{"formula": "rhombohedral SrSb2SnO6", "sg": "R3, no. 146", "case": "uniaxial strain ∥ [0001]: +3%", "xc": "PBEsol", "strain averaged over the two transverse directions [%]": -0.099}
{"formula": "monoclinic K2ThSnS4", "sg": "P2/m, no. 10", "xc": "HSE06", "remark": "without LO-TO splitting", "highest-frequency Γ mode without LO–TO splitting [cm⁻¹]": 292}
{"formula": "rhombohedral TiSiC2", "sg": "R3m, no. 160", "xc": "PET-OMat-S (machine-learned potential)", "bulk modulus B [GPa]": 172}
{"formula": "cubic Na2LiSb", "sg": "F-43m, no. 216", "xc": "PBEsol", "bulk modulus B [GPa]": 26}
{"formula": "orthorhombic ordered Ta0.5Nb1.5Sn", "sg": "Amm2, no. 38", "xc": "SCAN+rVV10", "formation energy from the elements [eV/atom]": -0.20}
{"formula": "monoclinic BaSe3", "sg": "C2/m, no. 12", "xc": "HSE06", "theoretical electronic band gap [eV]": 0.00, "lab value": "BaSe3 (P-421m): band gap 1.6 eV (powder, optical absorption edge)"}
{"formula": "cubic LiHfRhPb", "sg": "F-43m, no. 216", "xc": "PET-MAD-S 1.6 (machine-learned potential)", "polycrystalline longitudinal sound velocity [km s⁻¹]": 3.796, "speed of sound (shear waves, polycrystal) [km s⁻¹]": 1.834, "Debye temperature ΘD from the average sound velocity [K]": 237.7}
{"formula": "tetragonal ScTiNi4Al2", "sg": "P4/mmm, no. 123", "xc": "LDA", "remark": "without LO-TO splitting", "highest-frequency Γ mode without LO–TO splitting [cm⁻¹]": 370}
{"formula": "orthorhombic PtNO2F6", "sg": "Cmmm, no. 65", "case": "at a pressure of 1.5 GPa", "xc": "HSE06+D3(BJ)", "remark": "without LO-TO splitting", "highest-frequency Γ mode without LO–TO splitting [cm⁻¹]": 2524}
{"formula": "zinc-blende Si0.5Ge0.5", "case": "at a pressure of 6 GPa", "xc": "PET-OMAD-S (machine-learned potential)", "Hill shear modulus [GPa]": 46.86, "E_Hill [GPa]": 122.1, "elastic constant C11 [GPa]": 146.5, "elastic constant C12 [GPa]": 81.92, "elastic constant C44 [GPa]": 60.18, "VRH Poisson's ratio": 0.303}
{"formula": "orthorhombic WAlO4", "sg": "Cmmm, no. 65", "case": "ε_biax = +2.4% in the (010) plane", "xc": "HSE06", "remark": "without LO-TO splitting", "highest-frequency Γ mode without LO–TO splitting [cm⁻¹]": 854}
{"formula": "tetragonal Ga7As6N", "sg": "I-4m2, no. 119", "xc": "PBEsol", "lowest zone-center optical phonon frequency (negative if imaginary) [cm⁻¹]": 46.32, "directionally averaged lattice thermal conductivity κL at 300 K [W/mK]": 7.828, "κph(300 K) perpendicular to the c axis [W/mK]": 8.805, "isotopically pure lattice thermal conductivity κ_pure at 300 K, averaged over x, y and z [W/mK]": 7.886}
{"formula": "Cd3Hg2S4Te", "sg": "Imm2", "case": "at 2 GPa", "xc": "r²SCAN50", "theoretical minimum vertical band gap [eV]": 3.052}
{"formula": "ZrAg5", "sg": "P-62m", "xc": "PET-OMAD-S (machine-learned potential)", "lowest zone-center optical phonon frequency (negative if imaginary) [cm⁻¹]": 71.96}
{"formula": "AlB2-type TiB2", "sg": "P6/mmm, no. 191", "xc": "optB88-vdW", "volume [Å³/atom]": 8.6, "lab value": "volume 8.59 Å³/atom (diffraction)"}
{"formula": "trigonal ordered ZnS0.5Se0.5", "sg": "P3m1, no. 156", "xc": "PBEsol", "lowest zone-center optical phonon frequency (negative if imaginary) [cm⁻¹]": 60.08, "directionally averaged lattice thermal conductivity κL at 300 K [W/mK]": 16.88, "κph(300 K) perpendicular to the c axis [W/mK]": 17.28, "lattice thermal conductivity parallel to c (300 K) [W/mK]": 16.09, "isotopically pure lattice thermal conductivity κ_pure at 300 K, averaged over x, y and z [W/mK]": 17.69}
{"formula": "orthorhombic Cs2CdTe2", "sg": "Ibam, no. 72", "xc": "PBEsol", "remark": "without LO-TO splitting", "highest-frequency Γ mode without LO–TO splitting [cm⁻¹]": 155}
{"formula": "monoclinic ordered Na0.25Li0.75HSe", "sg": "C2, no. 5", "xc": "r2SCAN", "effective mass of electrons [mₑ]": 0.40}
{"formula": "PbSi3O8", "sg": "P2/m", "xc": "PBEsol", "volume [Å³/atom]": 9.2}
{"formula": "monoclinic NaTlZnS2", "sg": "C2/m, no. 12", "xc": "PET-OMAD-S+D3(BJ) (machine-learned potential)", "formation energy from the elements [eV/atom]": -0.78}
{"formula": "orthorhombic NbPS", "sg": "Immm, no. 71", "xc": "r2SCAN", "near-Fermi-level density of states (DOS, window half-width ≈ 0.2 eV) [states/eV per atom]": 0.514}
{"formula": "tetragonal Fr2ZnF5", "sg": "P4/mmm, no. 123", "xc": "HSE06", "remark": "doubtful: the average over energy may be far from the value at the Fermi level itself, and can even change the other way", "near-Fermi-level density of states (DOS, window half-width ≈ 0.2 eV) [states/eV per atom]": 0.699}
{"formula": "cubic Ba2TiMnO6", "sg": "Fm-3m, no. 225", "xc": "PBEsol", "remark": "not the ground state", "bulk modulus B [GPa]": 181}
{"formula": "tetragonal ordered Sn0.5Si0.5P", "sg": "I-42d, no. 122", "case": "in the ZnSiP2 lattice", "xc": "vdW-DF2", "near-Fermi-level density of states (DOS, window half-width ≈ 0.2 eV) [states/eV per atom]": 0.477}
{"formula": "ScSb2Se4Br", "sg": "C2/m", "xc": "r²SCAN+D3(BJ)-ATM", "remark": "doubtful: it includes the strain energy of another functional's geometry", "formation energy from the elements [eV/atom]": -0.91}
{"formula": "monoclinic Rh3PtGa2", "sg": "P2/m, no. 10", "case": "+3% equibiaxial strain in (001), other strain components zero", "xc": "HISS", "near-Fermi-level density of states (DOS, window half-width ≈ 0.2 eV) [states/eV per atom]": 0.444, "ΔE vs. the undeformed cell [meV/atom]": 37.24, "average of the two in-plane principal stresses (tension taken as positive) [GPa]": 12.92}
{"formula": "rhombohedral ordered HfPtGe0.5Sn0.5", "sg": "R3m, no. 160", "xc": "PET-MAD-S 1.6 (machine-learned potential)", "formation energy from the elements [eV/atom]": -1.05}
{"formula": "trigonal TaV2S5Se", "sg": "P3m1, no. 156", "xc": "r²SCAN+D3(BJ)", "theoretical electronic band gap [eV]": 0.00}
{"formula": "Na3LiH4Te4", "sg": "P1", "xc": "PBEsol", "remark": "doubtful", "unit-cell parameter a [Å]": 6.321, "lattice parameter c [Å]": 8.578}
{"formula": "MoW3O12", "sg": "P1", "xc": "HSE06", "remark": "doubtful", "effective mass of electrons [mₑ]": 0.62}
{"formula": "monoclinic SrAlSiP3", "sg": "P2_1, no. 4", "xc": "BLYP", "remark": "doubtful: it includes the strain energy of another functional's geometry", "formation energy from the elements [eV/atom]": -0.71}
{"formula": "KAg2PSe4", "sg": "I-42m", "xc": "CAM-B3LYP+SOC", "volume [Å³/atom]": 27.4}